At the PBEsol level, AuAgNi₂ (P2/m, no. 10) (remark: without LO-TO splitting) shows a maximum zone-center phonon frequency (no LO-TO splitting) of 255 cm⁻¹.

At the PET-OMat-S (machine-learned potential) level, In₂Au₂La (I4/mmm, no. 139) (remark: without LO-TO splitting) shows a maximum zone-center phonon frequency (no LO-TO splitting) of 148 cm⁻¹.

At the r2SCAN+D3(BJ) level, Cl (P2₁/c, no. 14) (remark: doubtful) shows a cell parameter along the c axis of 7.921 Å.

At the r2SCAN level, Cd₂Cs₂SPo₂ (C2/m, no. 12) (+1% uniaxial strain parallel to [001]) shows a V/N of 40.1 Å^3/atom.

According to optPBE-vdW, Mg2Au3Sb (P-3m1) (on the lattice of Mg2Ir3Sb) has an electronic DOS in a window of about ±0.2 eV centered on the Fermi energy of 0.289 states/eV per atom.

According to r2SCAN+D3(BJ)-ATM+SOC, AlScCl₆ (C2, no. 5) (at the lattice parameters of YAlCl₆) has a calculated direct gap Eg,dir of 3.961 eV.

At the N12 level, AlInPAs (R3m, no. 160) ((0001) biaxial strain, ε = -1%) shows a calculated direct gap Eg,dir of 1.510 eV.

At the PBEsol level, half-Heusler PtTiGe ((110) biaxial strain, ε = +1.5%) shows a V/N of 17.5 Å^3/atom.

According to SOGGA, BeMg₃Se₄ (P4̄3m, no. 215) has an electron effective mass of 0.19 m_0.

At the MACE-MPA-0 (machine-learned potential) level, In₂CdAu₉ (P3̄m1, no. 164) (remark: without LO-TO splitting) shows a maximum zone-center phonon frequency (no LO-TO splitting) of 126 cm⁻¹.

At the HSE06 level, NaRbTeCl₆ (P312, no. 149) (-1.2% uniaxial strain parallel to [11̄00]) shows a calculated band gap of 3.95 eV.

According to PBEsol, HfCaF₆ (Fm3̄m, no. 225) (remark: without LO-TO splitting) has a maximum zone-center phonon frequency (no LO-TO splitting) of 631 cm⁻¹.

Measurements on CO2 (Pa-3) find a volume of 14.82 Å³/atom (150 K, diffraction). At the vdW-DF2 level, CO₂ phase I shows a V/N of 14.4 Å^3/atom.

According to DD-RSH-CAM, AlGaN₂ (Pmc2₁, no. 26) (biaxially strained by -3% in the (001) plane, cell otherwise fixed) has a calculated direct gap Eg,dir of 5.437 eV.

At the HSE06+D3(BJ) level, LaIBr2 (Cmc21) shows a directionally averaged hole effective mass (harmonic mean) of 0.688 m_0, a Voigt–Reuss–Hill shear modulus of 13.83 GPa, a Hill Young's modulus EH of 35.09 GPa, a highest phonon frequency at q = 0 for the cell used in the calculation of 169.4 cm⁻¹, an excess enthalpy over a mechanical mixture of Cmcm LaI₃ and Cmcm LaBr₃ of 12.52 meV/atom and a Poisson's ratio (Voigt–Reuss–Hill average) of 0.269.

According to PBEsol, beta1-Cu3Al (Fm-3m) has a C44 of 116.1 GPa and a Poisson's ratio (Voigt–Reuss–Hill average) of 0.383.

According to r2SCAN+SOC, Ag₂YBa (P4/mmm, no. 123) has a calculated band gap of 0.00 eV.

At the PET-OMAD-S (machine-learned potential) level, Al₂GaP₂As (I4̄m2, no. 119) ((001) biaxial strain, ε = +4.5%) shows a V/N of 22.0 Å^3/atom.

According to PBEsol, Al₂Sr₃As₃P (C2, no. 5) (remark: doubtful) has an εs of 17.0.

According to r2SCAN, W₅Nb₂ (R3̄m, no. 166) (biaxially strained by +1% in the (0001) plane, cell otherwise fixed) has a lowest optical-branch frequency at the BZ center (negative for an imaginary mode) of 139.2 cm⁻¹.

According to PBEsol, PtIr₂Zr (Cmmm, no. 65) has a V/N of 15.4 Å^3/atom.

According to r2SCAN, NbP₂ (C2/m, no. 12) (biaxially strained by +1% in the (001) plane, cell otherwise fixed) has an avg. NN distance rNN of 2.477 Å, a d_min(P–first shell) of 2.212 Å and a distance from phosphorus to the furthest atom in its first coordination sphere of 2.934 Å.

According to r2SCAN, BiCaS₂Br (C2/m, no. 12) has a ΔEf of -1.46 eV/atom.

According to OFR2, CaLi₂SiSe₄ (I4̄, no. 82) has a V/N of 25.4 Å^3/atom.

At the r2SCAN0 level, GaIn₂BP₃Sb (Amm2, no. 38) shows a calculated band gap of 1.78 eV.

At the r2SCAN+SOC level, Ga₂Hf₅C₃ (R3̄m, no. 166) (P = 4 GPa) shows a calculated band gap of 0.00 eV.

At the SCAN+rVV10 level, open-framework Si (Si24) (biaxially strained by +1% in the (010) plane, cell otherwise fixed) shows an elastic strain energy of 2.611 meV/atom and a mean in-plane stress (negative in compression) of 1.979 GPa.

According to HISS, Al₂Ni (Fm3̄m, no. 225) has a V/N of 14.8 Å^3/atom.

At the r2SCAN level, Cs₂FrI₃Cl₆ (C2/m, no. 12) shows a V/N of 36.7 Å^3/atom.

At the PBE0-1/3 level, Ba4SiGeO8 (Pmn21) shows a V/N of 16.4 Å^3/atom.

According to r2SCAN, B₆AsN₅ (P31m, no. 157) has a κl,avg (300 K) of 97.68 W m-1 K-1, a lattice thermal conductivity perpendicular to the c axis at 300 K of 98.16 W m-1 K-1, a κL,c(300 K) of 96.72 W m-1 K-1 and an isotopically pure lattice thermal conductivity κ_pure at 300 K, averaged over x, y and z of 108.2 W m-1 K-1.

According to PBEsol, KMg4Sb3 (P4/mmm) has a lattice parameter along the a axis of 4.672 Å, a cell parameter along the c axis of 10.98 Å, a calculated density of 3.474 g cm⁻³ and an avg. NN distance rNN of 2.975 Å.